First-principles data

tetragonal Al1 C2 Pb1 Y6 (No. 123), (001) in-plane biaxial strain of -1% by PET-OMat-S (machine-learned potential) -> cell volume per atom 23.1 A^3/atom
tetragonal scandium silver carbide ScAgC2 (No. 129), at 4 gigapascals by DFT-LDA -> cell volume per atom 11.8 A^3/atom
monoclinic tantalum niobium tungsten carbide TaNbW2C4 (No. 10), (100) in-plane biaxial strain of -1% by PET-OMat-S (machine-learned potential) -> cell volume per atom 10.8 A^3/atom
monoclinic Mo3 Re1 S4 Se4 (No. 6), (001) in-plane biaxial strain of +1.2% by PBE+D3(BJ) -> cell volume per atom 18.7 A^3/atom
monoclinic tantalum platinum telluride TaPtTe4 (No. 10) by PBE+D3(BJ) -> cell volume per atom 26.0 A^3/atom
Ba2SrTi3O9 (Cm) by MACE-MPA-0+D3(BJ) (machine-learned potential) -> cell volume per atom 12.8 A^3/atom
hexagonal ordered Ge0.5Si0.5O2 (No. 187), at 4 gigapascals by PET-OMAD-S (machine-learned potential) -> cell volume per atom 18.4 A^3/atom
orthorhombic Nb-W compound NbW3 (No. 65) by DFT (PBEsol) -> cell volume per atom 16.1 A^3/atom
hexagonal ordered Si0.5Ge0.5 (No. 187), (10-10) in-plane biaxial strain of +0.8% by Tersoff (force field) -> cell volume per atom 21.5 A^3/atom
B4AlNP4 (R3m) by PET-OMat-S (machine-learned potential) -> cell volume per atom 11.7 A^3/atom
2H-WSe2 (No. 194), (0001) in-plane biaxial strain of -0.75% by rev-vdW-DF2 -> cell volume per atom 20.7 A^3/atom [observed: unstrained WSe2 (P63/mmc): volume = 20.15 Å³/atom (diffraction)]
CoNi4Cu5 (P-6m2), -3% biaxial strain in the (0001) plane by PET-OMat-S (machine-learned potential) -> cell volume per atom 10.7 A^3/atom
zinc-blende CdS by PBE+D3(BJ) -> cell volume per atom 25.0 A^3/atom [observed: volume = 24.81 Å³/atom (diffraction)]
AgAs2 (I4/mmm) by DFT (PBE) -> cell volume per atom 21.4 A^3/atom
orthorhombic barium strontium zirconium oxide BaSrZr2O6 (No. 63) by MACE-MPA-0 (machine-learned potential) -> cell volume per atom 14.9 A^3/atom
trigonal indium gallium aluminum nitride InGa3Al2N6 (No. 156) by revPBE+D3(BJ) -> cell volume per atom 11.7 A^3/atom
antifluorite Rb2S (Fm-3m), at 1.5 GPa by optB88-vdW -> cell volume per atom 36.1 A^3/atom [observed: Rb2S (Fm-3m) at ambient pressure: volume = 37.31 Å³/atom (diffraction)]
BaSrHfZrO6 (F-43m), -1% biaxial strain in the (001) plane by DFT (PBE) -> cell volume per atom 14.4 A^3/atom
hexagonal Sr-Mg compound SrMg3 (No. 194) by r2SCAN meta-GGA -> cell volume per atom 30.1 A^3/atom
orthorhombic ordered Mo0.75W0.25S2 (No. 25), (010) in-plane biaxial strain of -0.8% by PBE+D3(BJ) -> cell volume per atom 17.1 A^3/atom
Co2Si (P63/mmc), at 16 GPa by GFN1-xTB (tight binding) -> cell volume per atom 10.3 A^3/atom [observed: Co2Si (Pnma) at ambient pressure: volume = 10.89 Å³/atom (diffraction)]
tetragonal Cd1 Co2 O5 Si1 (No. 129) by PBE+U -> cell volume per atom 11.7 A^3/atom
monoclinic magnesium tin oxide MgSnO3 (No. 12) by MACE-MPA-0 (machine-learned potential) -> cell volume per atom 13.0 A^3/atom
monoclinic ordered PbS0.5Se0.5 (No. 12), (001) in-plane biaxial strain of +2% by PET-MAD-S 1.6 (machine-learned potential) -> cell volume per atom 28.8 A^3/atom
tetragonal strontium calcium niobium oxide SrCaNb2O6 (No. 123) by WC -> cell volume per atom 12.8 A^3/atom
monoclinic C1 N4 Si2 (No. 11) by PET-OMAD-S (machine-learned potential) -> cell volume per atom 9.0 A^3/atom
Pd7Se2 (P21/c), -2.4% biaxial strain in the (010) plane by PET-OMat-S (machine-learned potential) -> cell volume per atom 15.9 A^3/atom [observed: unstrained Pd7Se2 (P21/c): volume = 15.46 Å³/atom (diffraction)]
cubic Li-Pd-In compound Li2PdIn (No. 216), [111] axis strained uniaxially by -1% by RPBE -> cell volume per atom 17.2 A^3/atom
GeSi3O8 (Immm) by r2SCAN meta-GGA -> cell volume per atom 8.2 A^3/atom
cubic calcium tantalum oxide CaTaO3 (No. 221) by DFT (PBEsol) -> cell volume per atom 12.7 A^3/atom
hexagonal tantalum niobium nitride TaNb2N3 (No. 187) by PET-OMat-S (machine-learned potential) -> cell volume per atom 11.1 A^3/atom
alpha-cristobalite SiO2 by rigid-ion Morse (force field) -> cell volume per atom 13.3 A^3/atom [observed: volume = 14.35 Å³/atom (diffraction)]